Computed values

Q: What does r²SCAN+U+rVV10 give for the manganese zirconium tungsten iodide Mn₂ZrW₂I₁₄ in No. 5?
A: The energy relative to the most stable decomposition products is 48 meV per atom.

Q: What does r²SCAN give for the actinium cobalt vanadium oxide Ac₂CoVO₆ in No. 12?
A: The net magnetization is 0.00 μB per atom.

Task: estimate the r²SCAN+rVV10 result for intermetallic Lu₄Bi₃ in No. 220.
Answer: cell volume per atom 27.2 Å³ per atom

Q: What does r²SCAN give for the cesium gold arsenide Cs₂AuAs in No. 63?
A: The ρ is 6.04 g/cm3, the energy relative to the most stable decomposition products is -43 meV per atom and the E_coh per atom is 2.53 eV per atom.

Task: estimate the GGA-PBE result for MgF2 in P-4m2.
Answer: net magnetization 0.00 μB per atom

Q: What does r²SCAN give for the strontium gold nitride Sr₂AuN in No. 63?
A: The ρ is 6.83 g/cm3, the energy relative to the most stable decomposition products is 3 meV per atom, the E_coh per atom is 3.70 eV per atom and the N(E_F) is 0.08 per eV per atom.

Q: What does r²SCAN+U give for Mn2GeO6 in P42/mnm?
A: The ρ is 5.53 g/cm3.

Task: estimate the r²SCAN+rVV10 result for intermetallic Li₂YbPb in No. 225.
Answer: bulk modulus B_0 36 GPa

Task: estimate the DD-r²SCANH result for Be(BF₄)F in No. 36.
Answer: DD-r2SCANH minimum direct gap minus fundamental gap 0.00 eV

Q: What does r²SCAN give for intermetallic RhBe₃ in No. 194?
A: The cell volume per atom is 9.3 Å³ per atom.

Task: estimate the r²SCAN result for the silver indium sulfide AgInS₂ in No. 166.
Answer: cell volume per atom 19.9 Å³ per atom
In the lab, it shows a volume of 19.76 Å³/atom (diffraction).

Task: estimate the GGA-PBE result for AgAlSiS₄ in No. 7.
Answer: formation energy -0.70 eV per atom

Task: estimate the r²SCAN+U result for the sodium manganese ruthenium oxide Na₂MnRuO₄ in No. 10.
Answer: cell volume per atom 11.1 Å³ per atom

Q: What does r²SCAN give for the nickel beryllium gallium germanide Ni₂BeGaGe in No. 156?
A: The ρ is 7.27 g/cm3, the energy relative to the most stable decomposition products is 37 meV per atom, the E_coh per atom is 4.29 eV per atom and the N(E_F) is 0.23 per eV per atom.

Task: estimate the r²SCAN result for RbNbF6 in Fm-3m.
Answer: formation energy -3.39 eV per atom

Q: What does PBE+U give for Fe2SiO4F in C2/c?
A: The formation energy is -2.31 eV per atom.

Task: estimate the GGA-PBE result for the molybdenum chromium phosphide Mo₂CrP in No. 121.
Answer: ρ 8.29 g/cm3, energy relative to the most stable decomposition products 63 meV per atom, E_coh per atom 5.35 eV per atom and N(E_F) 0.84 per eV per atom

Q: What does GGA-PBE give for the calcium vanadium nitride Ca₃VN₃ in No. 63?
A: The cell volume per atom is 16.1 Å³ per atom.
In experiments on Ca3VN3 (Cmcm), the volume is 16.02 Å³/atom (diffraction).

Task: estimate the r²SCAN+U result for elpasolite Cs₂LiCeBr₆.
Answer: cell volume per atom 35.8 Å³ per atom

Task: estimate the r²SCAN result for RbBC₄N₄ in No. 88.
Answer: net magnetization 0.00 μB per atom

Q: What does HSE give for T2-phase NaNbO₃?
A: The calculated band gap is 3.01 eV.
As measured, NaNbO3 (Pbcm) has a band gap of 3.4 eV (approximate typical value).

Q: What does r²SCAN give for Ca₅Pd₉B₂Bi₂ in No. 187?
A: The net magnetization is 0.00 μB per atom.

Q: What does GGA-PBE give for orthorhombic Cu₂ZnGeS₄?
A: The formation energy is -0.46 eV per atom.

Q: What does r²SCAN give for CNCl in No. 59?
A: The ρ is 1.62 g/cm3, the energy relative to the most stable decomposition products is 453 meV per atom and the E_coh per atom is 4.22 eV per atom.